{"compound": "HgRb2GeSe4", "space_group": "I-42m, #121", "method": "DFT-r2SCAN", "a [Å]": 8.308, "cell length c [Å]": 6.993, "density ρ [g cm⁻³]": 5.230, "mean NN distance [Å]": 2.701, "average distance from Rb to its 14 nearest neighbors [Å]": 3.739}
{"compound": "In2Ga2AlAs5", "space_group": "I-4m2", "method": "DFT-r2SCAN", "a [Å]": 4.124, "cell length c [Å]": 29.34, "density ρ [g cm⁻³]": 5.130, "mean NN distance [Å]": 2.502}
{"compound": "NdTeF", "space_group": "Cmme, #67", "method": "DFT-PBEsol", "a [Å]": 5.825, "length of lattice vector b [Å]": 5.840, "cell length c [Å]": 7.561, "density ρ [g cm⁻³]": 7.511, "mean NN distance [Å]": 2.747, "minimum first-shell distance around Te [Å]": 3.194}
{"compound": "1T-NbSe2", "expt.": "a = 3.53, c = 6.29 Å (1T); NbSe2 (2H, P63/mmc): density = 6.3 g/cm³", "method": "rVV10", "a [Å]": 3.525, "cell length c [Å]": 6.326, "density ρ [g cm⁻³]": 6.120, "mean NN distance [Å]": 2.641, "minimum first-shell distance around Nb [Å]": 2.641, "distance from niobium to the furthest atom in its first coordination sphere [Å]": 2.641}
{"compound": "Si5C3", "space_group": "Amm2", "system": "at 16 GPa", "method": "DFT-PBEsol", "a [Å]": 2.695, "length of lattice vector b [Å]": 6.342, "cell length c [Å]": 10.38, "density ρ [g cm⁻³]": 3.304, "mean NN distance [Å]": 1.789, "minimum first-shell distance around Si [Å]": 1.818}
{"compound": "Rh2SrAs2", "space_group": "I4/mmm, #139", "expt.": "a = 4.112, c = 11.431 Å (single crystal, single-crystal X-ray diffraction)", "method": "DFT-r2SCAN", "a [Å]": 4.038, "cell length c [Å]": 12.22, "density ρ [g cm⁻³]": 7.390, "mean NN distance [Å]": 2.620, "minimum first-shell distance around As [Å]": 2.448, "distance from arsenic to the furthest atom in its first coordination sphere [Å]": 2.448}
{"compound": "rocksalt MgSe", "space_group": "Fm-3m, #225", "expt.": "a = 5.45 Å (rock-salt, 298 K), density = 4.27 g/cm³ (halite type)", "method": "DFT-r2SCAN", "a [Å]": 5.472, "density ρ [g cm⁻³]": 4.186, "mean NN distance [Å]": 2.736, "average distance from Se to its 6 nearest neighbors [Å]": 2.736}
{"compound": "TaLi3O4", "space_group": "C2/m, #12", "method": "DFT-r2SCAN", "a [Å]": 9.821, "length of lattice vector b [Å]": 3.041, "cell length c [Å]": 5.113, "density ρ [g cm⁻³]": 5.921, "mean NN distance [Å]": 1.985, "conventional-cell β [deg]": 102.5}